{"formula": "orthorhombic Al5N3PAs", "sg": "Imm2, orthorhombic", "xc": "MACE-MPA-0 (machine-learned potential)", "remark": "doubtful: it relaxed to a cell whose proportions differ from the given one's by over 8%", "atomic volume [Å3/atom]": 14.3}
{"formula": "rhombohedral CH6F6N3Sb", "sg": "R-3m, rhombohedral", "xc": "rVV10", "atomic volume [Å3/atom]": 10.1}
{"formula": "stibnite antimony sulfide", "sg": "Pnma, orthorhombic", "case": "uniaxial strain ε = +0.75% along [001]", "xc": "rev-vdW-DF2", "atomic volume [Å3/atom]": 24.3, "experiment": "unstrained Sb2S3 (Pnma): volume = 24.16 Å³/atom (diffraction)"}
{"formula": "tetragonal Ti2MnPt2CuSn2", "sg": "P-4m2, tetragonal", "xc": "rev-vdW-DF2", "atomic volume [Å3/atom]": 15.9}
{"formula": "tetragonal SrO2 (strontium peroxide)", "sg": "I4/mmm, tetragonal", "case": "at 9 GPa", "xc": "hybrid DFT (HSE06)", "atomic volume [Å3/atom]": 12.9, "experiment": "SrO2 (I4/mmm) at ambient pressure: volume = 13.76 Å³/atom (diffraction)"}
{"formula": "cubic WMnFeAl", "sg": "F-43m, cubic", "xc": "MACE-MPA-0 (machine-learned potential)", "atomic volume [Å3/atom]": 12.7}
{"formula": "orthorhombic Hf3InP", "sg": "Cmcm, orthorhombic", "case": "uniaxial strain ε = +0.8% along [010]", "xc": "hybrid DFT (HSE06)", "atomic volume [Å3/atom]": 20.9}
{"formula": "hexagonal LaLi3Al2", "sg": "P6/mmm, hexagonal", "xc": "hybrid DFT (HSE06)", "atomic volume [Å3/atom]": 21.1}